| compound | symmetry | method | result | lab value |
|---|---|---|---|---|
| SrHI3O9 | #14 | rev-vdW-DF2 | calculated E_gap 3.03 eV | - |
| Sc5Si3 | P63/mcm | PET-OMat (a learned potential that was trained on PBE), at its own relaxed structure and not DFT's | formation energy -0.77 eV per atom | formation enthalpy -719.1 kJ/mol (solute-solvent drop calorimetry at 1473 K) |
| CsCl-type TlBr | - | rVV10 | formation energy -0.86 eV per atom | formation enthalpy -41.2 kcal/mol (298 K) |
| TbB4 | #127 | revPBE | cell length a 7.152 Å; unit-cell parameter c 4.054 Å | a = 7.119, c = 4.029 Å (tetragonal) |
| K3B6O10Cl | #160 | rVV10 | calculated Eg (direct) 5.09 eV | - |
| ZnAs2 | #14 | HSE06+D3 | calculated E_gap 0.97 eV | band gap 1.05 eV (monoclinic, exciton optical spectroscopy) |
| TaCl3 | C2/m | vdW-DF2 | spin contribution to the Ta magnetic moment 0.00 μB | - |
| Tl2Hg3Se4 | #15 | r²SCANh | formation energy -0.37 eV per atom | - |